r²SCAN+rVV10 gives Ag₂MoBr₆ in R3̄ (uniaxial ε_[112̄0] = +1%, ε⊥ = 0) a net spin moment of 0.22 μ_B/atom.
r2SCAN meta-GGA gives Y3In2N5 in Immm (remark: doubtful) a reciprocal of the direction-averaged inverse hole effective mass of 0.492 mₑ.
DFT (PBEsol) gives SnGe₄S₂Te₃ in Cm a formation energy of -0.19 eV atom⁻¹.
HSE06 hybrid DFT gives MgCd₄SeTe₄ in R3m a theoretical min. direct gap of 1.357 eV.
MACE-MPA-0 (machine-learned potential) gives MgCd₃Zn₂O₆ in Cm a formation energy of -1.54 eV atom⁻¹.
PET-OMat-S (machine-learned potential) predicts that Na₃BiAs₆Se₁₂ in P3̄ has a cell volume per atom of 28.9 Å³/atom.
rev-vdW-DF2 gives AuPSe₂ in Pm a cell volume per atom of 24.6 Å³/atom.
DFT (PBEsol) predicts that Mo₂GaC in C2/m has a density of states N(E) averaged over approximately EF ± 0.2 eV of 0.565 states/eV per atom and a relative total energy (P63/mmc phase taken as zero) of 48.43 meV/atom.
r2SCAN meta-GGA gives NaSbV₄O₁₂ in P1̄ (biaxially strained by +2% in the (001) plane) (remark: doubtful) a reciprocal of the direction-averaged inverse hole effective mass of 5.135 mₑ.
r2SCAN meta-GGA predicts that orthorhombic-I HfO2 in Pbca (-1% uniaxial strain along [100]) has a cell volume per atom of 10.8 Å³/atom. As measured, unstrained HfO2 (Pbca) has a volume of 11.04 Å³/atom (diffraction).
r2SCAN meta-GGA gives Ti₃Si₅C₈ in P3m1 (biaxially strained by +1% in the (112̄0) plane) a cell volume per atom of 11.5 Å³/atom.
TM gives SnBiS in C2/m (P = 1.5 GPa) a density of states N(E) averaged over approximately EF ± 0.2 eV of 0.228 states/eV per atom.
r2SCAN meta-GGA gives Ba₂Cu₂PAs in P6̄m2 (biaxially strained by -3% in the (101̄0) plane) (remark: doubtful) an E_strain of 18.64 meV/atom.
mBEEF predicts that Cr7Ge in Pm-3 (-2% biaxial strain in the (111) plane) has a theoretical energy gap of 0.00 eV.
TPSS gives InAlN₂ in Pmc2₁ a theoretical min. direct gap of 1.219 eV. In experiments on Al0.5In0.5N (alloy, wurtzite, P63mc), the optical gap is 2.56 eV (film, sputtered on sapphire, degenerate n-type 10^20-10^21 cm-3, Burstein-Moss shifted).
DFT (PBEsol) predicts that CsRbMgH₄ in Cmcm has an electron effective mass of 0.46 mₑ.